LDA predicts that PtCuAl3 (P3m1) has a density of states within about 0.4 eV of the Fermi energy of 0.212 states/eV per atom.

PBEsol predicts that Nb substituting for Hf (site 2 of 2) in Hf3Zr2C5 (C2/m) (1 in 9) has a density of states within about 0.4 eV of the Fermi energy of 0.168 states/eV per atom.

LDA predicts that Sn3Si3Ge2 (P1) has a density of states within about 0.4 eV of the Fermi energy of 0.280 states/eV per atom.

rev-vdW-DF2 predicts that a neutral missing S atom (Va(S)) (6-fold site) in V3S4 (P63/m) (supercell size: 28 atoms) has a density of states within about 0.4 eV of the Fermi energy of 0.619 states/eV per atom.

LDA predicts that Hf4TiC5 (R-3m) has a density of states within about 0.4 eV of the Fermi energy of 0.160 states/eV per atom.

PBE+D3(BJ) gives substitutional Cl on the S site (ClS) (next to 3 W) in WTaS4 (P-6m2) (1 out of 16) a density of states within about 0.4 eV of the Fermi energy of 0.378 states/eV per atom.

r2SCAN gives Li2Ga2SiGe (P-4m2) a density of states within about 0.4 eV of the Fermi energy of 0.028 states/eV per atom.

PBEsol predicts that substitutional Ni on the Cu site (NiCu) in TiCuAl4 (I4/mmm) (1 out of 4) (remark: doubtful) has a density of states within about 0.4 eV of the Fermi energy of 0.765 states/eV per atom.

PBEsol gives Fe3Pt2Ni3 (P-4m2) a density of states within about 0.4 eV of the Fermi energy of 0.984 states/eV per atom, a spin polarization P close to the Fermi level of -49.32 % and a maximum site-projected spin moment of 2.847 μ_B.

LDA predicts that substitutional Ti on the Zr site (TiZr) in Hf2ZrCN2 (I4/mmm) (1 out of 5) has a density of states within about 0.4 eV of the Fermi energy of 0.232 states/eV per atom.

Experiment gives FePt3 (Pm-3m) an ordered moment of 3.3 μB (for Fe, neutron diffraction). BLYP gives L12 FePt3 a density of states within about 0.4 eV of the Fermi energy of 1.088 states/eV per atom, a spin polarization P close to the Fermi level of -40.76 % and a maximum site-projected spin moment of 3.176 μ_B.

AM05 gives a neutral Ge-on-W antisite in WGeSi (I4mm) (27-atom cell) a density of states within about 0.4 eV of the Fermi energy of 0.246 states/eV per atom.

rVV10 gives a neutral missing Sb atom (VSb) (site 1 of 2) in Ga3AsSb2 (P3m1) (supercell size: 24 atoms) (remark: doubtful) a density of states within about 0.4 eV of the Fermi energy of 0.175 states/eV per atom.

PBE+D3(BJ) predicts that substitutional Bi on the Sn site (BiSn) in NbSnTe4 (P2/m) (1 out of 4) has a density of states within about 0.4 eV of the Fermi energy of 0.507 states/eV per atom.

r2SCAN predicts that TaP (P-6m2) has a density of states within about 0.4 eV of the Fermi energy of 0.164 states/eV per atom.

LDA predicts that substitutional Cl on the O site (ClO) (site 1 of 7) in Ba2Ti6O13 (C2/m) (x_Cl = 7.69%) (remark: doubtful) has a density of states within about 0.4 eV of the Fermi energy of 0.277 states/eV per atom.

LDA gives substitutional In on the Si site (InSi) in MoSiC2 (R3m) (1 out of 7) a density of states within about 0.4 eV of the Fermi energy of 0.444 states/eV per atom.

PBEsol gives Ga5AsSb4 (R3m) (remark: doubtful) a density of states within about 0.4 eV of the Fermi energy of 0.045 states/eV per atom.

r2SCAN predicts that Ru3CoNi4 (P2/m) has a density of states within about 0.4 eV of the Fermi energy of 1.166 states/eV per atom, a spin polarization P close to the Fermi level of -21.84 % and a maximum site-projected spin moment of 2.103 μ_B.

SCAN gives substitutional Al on the As site (AlAs) (next to 3 Nb and 2 Ta) in TaNb2MoAs8 (Cm) (x_Al = 12.5%) a density of states within about 0.4 eV of the Fermi energy of 0.337 states/eV per atom.

r2SCAN gives a neutral missing N atom (Va(N)) (next to 3 Ti and 3 V) in Ti2VCN2 (P3m1) (supercell size: 24 atoms) a density of states within about 0.4 eV of the Fermi energy of 0.434 states/eV per atom.

WC gives bcc Nb (remark: doubtful) a density of states within about 0.4 eV of the Fermi energy of 1.393 states/eV per atom.

PBE gives a neutral lattice vacancy (VTi) in fcc Ti (supercell size: 27 atoms) a density of states within about 0.4 eV of the Fermi energy of 1.647 states/eV per atom.

PBEsol predicts that C15 NbCr2 (Fd-3m) (remark: doubtful: the average over energy may be far from the value at the Fermi level itself, and can even change the other way) has a density of states within about 0.4 eV of the Fermi energy of 1.014 states/eV per atom.